DFT results

HSE gives Cs2SrCaI2Br4 [I4/mmm] (remark: without LO-TO splitting) a maximum zone-center phonon frequency (no LO-TO splitting) of 199 1/cm.
PET-OMat-S (machine-learned potential) predicts that VMnGa [I4mm] (uniaxial [001] strain of -0.75%) has a total energy per atom referenced to zero strain of 0.318 meV/atom and a longitudinal stress in uniaxial tension (+) or compression (−) of -1.019 GPa.
r²SCAN gives Cu2AlBSe4 [I-4] (uniaxial [001] strain of -3%) a total energy per atom referenced to zero strain of 3.715 meV/atom and a longitudinal stress in uniaxial tension (+) or compression (−) of -1.988 GPa.
SevenNet-0 (machine-learned potential) gives LuRhF6 [R-3] (remark: without LO-TO splitting) a maximum zone-center phonon frequency (no LO-TO splitting) of 562 1/cm.
Measurements on Rb2ZrCl6 (Fm-3m) find a volume of 29.29 Å³/atom (diffraction). PET-MAD-S 1.6 (machine-learned potential) gives vacancy-ordered double perovskite Rb2ZrCl6 a mean atomic volume of 29.7 Å3/atom.
r2SCAN+D3(BJ)-ATM gives CsGaSe2 [C2] (remark: doubtful) a hole eff. mass (directional harmonic avg.) of 1.646 mₑ.
GGA-PBEsol gives Ta2AsP [Imm2] a bulk modulus B0 of 204 GPa.
GGA-PBEsol gives Hf3ZrZn2N2 [Cm] a vL (polycrystal) of 4.891 km/s, a S-wave velocity of the polycrystalline material of 2.741 km/s and a ΘD (elastic) of 366.2 K.
GGA-PBEsol gives Zn2SnGeO6 [R3] a mean atomic volume of 10.6 Å3/atom.
Experimentally, Al2O3 (R-3c) has a volume of 8.49 Å³/atom (298 K, diffraction). SevenNet-l3i5 (machine-learned potential) gives bixbyite Al2O3 [Ia-3] a mean atomic volume of 9.0 Å3/atom.
HSE predicts that CdZn4Se2Te3 [R3m] has a calculated band-gap energy of 1.52 eV.
optB86b-vdW predicts that YZrNb2Ge2 [P4mm] has a formation enthalpy of -0.68 eV per atom.
As measured, unstrained Ga2S3 (Cc) has a band gap of 3.2 eV. HSE gives monoclinic Ga2S3 [Cc] (+2.4% biaxial strain in the (001) plane) a calculated band-gap energy of 2.92 eV.
HSE gives MgZnPt2O6 [R3] a calculated minimum vertical band gap of 2.620 eV.
As measured, Na2S3 (phase not stated) has a formation enthalpy of -103.4 kcal/mol (298 K). PET-OMat-S (machine-learned potential) gives Na2S3 [Fdd2] a formation enthalpy of -0.67 eV per atom.
MACE-MPA-0 (machine-learned potential) predicts that Ti3AgN2 [P63/mmc] has a mean atomic volume of 12.4 Å3/atom.